Calculated properties

Crystal & Space group & System & Functional & Remark & Result & experiment \\
\hline
In$_2$GaSe$_3$ & Immm & - & r²SCAN & - & cell volume per atom 24 Å³ per atom & - \\
Ti2CoNiGe2 & Pmn21 & - & PET-OMat-S (machine-learned potential) & - & isotropic shear modulus μ (Hill approximation) 73.26 GPa; polycrystalline Young's modulus (Hill) 189.9 GPa; ν (Hill average) 0.296; longitudinal acoustic velocity (polycrystalline average) 5.961 km s⁻¹; transverse sound velocity v$_t$ of the polycrystalline aggregate 3.207 km s⁻¹; Debye temperature from elastic constants 443.0 K & - \\
Mn$_2$Co$_2$N & P4/mmm & - & PET-OMat-S (machine-learned potential) & - & C$_{44}$ 56.67 GPa; ν (Hill average) 0.293; longitudinal acoustic velocity (polycrystalline average) 5.600 km s⁻¹; transverse sound velocity v$_t$ of the polycrystalline aggregate 3.031 km s⁻¹; Debye temperature from elastic constants 457.6 K & - \\
Ba$_2$ZrTiO$_6$ & Fm-3m & - & r²SCAN & - & calculated minimum direct band gap 2.725 eV & - \\
Ba$_2$PbSnO$_6$ & P4/mmm & - & PW91 & - & E$_f$ -2.0 eV/atom & - \\
WMoS$_2$Se$_2$ & Pm & -1% isotropic strain within the (001) plane & PBE+D3(BJ) & - & calculated band-gap energy 0.8 eV & WMoS2Se2 (alloy, P63/mmc): optical gap = 1.74 eV (nanostructure, UV-Vis absorbance) \\
ZrPtS$_4$ & C2/m & under uniaxial strain of +0.8% in the [001] direction & LDA & - & calculated minimum direct band gap 0.590 eV & - \\
RbO$_3$Cl & R3m & - & GGA-PBE & - & crystallographic density D$_x$ 2.867 g/cm3; ⟨d$_{NN}$⟩ 1.821 Å; lattice parameter along the a axis 6.068 Å; lattice parameter c 9.205 Å; mean distance d$_{avg}$ of the 3 nearest atoms from the Cl site 1.511 Å & density = 3.19 g/cm³ (given as specific gravity), a = 6.09, c = 8.13 Å (G0_7 type) \\
ScZnAlO$_4$ & R3m & +1% isotropic strain within the (0001) plane & rigid-ion Morse (force field) & - & E$_{strain}$ 1.955 meV per atom; direction-averaged in-plane stress σ$_{ip}$ (positive for tension) 2.873 GPa & - \\
L12 TaCo$_3$ & - & - & PET-OMat-S (machine-learned potential) & - & isotropic shear modulus μ (Hill approximation) 119.8 GPa; polycrystalline Young's modulus (Hill) 305.3 GPa; C$_{11}$ 323.9 GPa; C$_{12}$ 176.2 GPa; C$_{44}$ 165.6 GPa; ν (Hill average) 0.274 & - \\
HfSi & Fm-3m & - & GGA-PBEsol & - & E$_f$ -0.6 eV/atom & HfSi (Pnma): formation enthalpy = -142 kJ/mol (298 K) \\
ZrMoN$_2$ & P3m1 & sheared by +3.38% between the [0001] and [1-100] axes & GGA-PBEsol & - & calculated band-gap energy 0.0 eV & - \\
InGaNAs & Pmm2 & - & GGA-PBE & - & wavenumber of the lowest-lying optical phonon at the Brillouin zone centre (negative if imaginary) 79.92 cm^-1 & - \\
dolomite-type BaB2TiO6 & R-3 & +1% uniaxial strain along [0001] & GGA-PBEsol & - & lattice parameter along the a axis 5.018 Å; lattice parameter c 16.47 Å; crystallographic density D$_x$ 4.201 g/cm3; ⟨d$_{NN}$⟩ 1.571 Å; minimum first-shell coordination distance d$_{min}$ of O 1.376 Å; distance from O to its farthest first-shell neighbor 1.376 Å & unstrained BaB2TiO6 (R-3): a = 5.021, c = 16.384 Å (diffraction) \\
Hf$_3$ZrO$_8$ & P-4m2 & +0.8% isotropic strain within the (100) plane & PBE0@PBE & - & calculated minimum direct band gap 7.070 eV & - \\
As$_2$Pb$_2$O$_7$ & Fd-3m & - & SCAN & doubtful: the average over energy may be far from the value at the Fermi level itself, and can even change the other way & density of electronic states g(E) within roughly 0.4 eV on either side of the Fermi level 0.302 states/eV per atom & - \\
NiAl$_2$ & P-3m1 & - & rev-vdW-DF2 & - & cell volume per atom 14 Å³ per atom & - \\
Cs$_2$LiGaI$_6$ & P4/mmm & - & MACE-MPA-0 (machine-learned potential) & - & cell volume per atom 44 Å³ per atom & - \\
NiAuMg$_2$ & P4/mmm & +0.5% isotropic strain within the (110) plane & GGA-PBE & - & strain along the (110) plane normal -0.850 % & - \\
Mg$_2$ZnO$_3$ & P-3m1 & +2% equibiaxial strain in (0001), other strain components zero & rigid-ion Morse (force field) & - & E$_{strain}$ 9.345 meV per atom; direction-averaged in-plane stress σ$_{ip}$ (positive for tension) 7.618 GPa & - \\
AlBAs2 & P-3m1 & - & PBE+D3(BJ) & - & crystallographic density D$_x$ 4.439 g/cm3; ⟨d$_{NN}$⟩ 2.171 Å; lattice parameter along the a axis 3.407 Å; mean distance d$_{avg}$ of the 3 nearest atoms from the As site 2.261 Å & - \\
Sr2BN2Br & R-3m & - & GGA-PBEsol & - & calculated band-gap energy 2.4 eV & - \\
W$_2$ReO$_9$ & Cmmm & - & LDA & - & bulk modulus B$_0$ 268 GPa & - \\
WMoSe$_4$ & P-6m2 & +3.6% isotropic strain within the (0001) plane & PBE+D3(BJ) & - & strain along the (0001) plane normal -1.348 % & - \\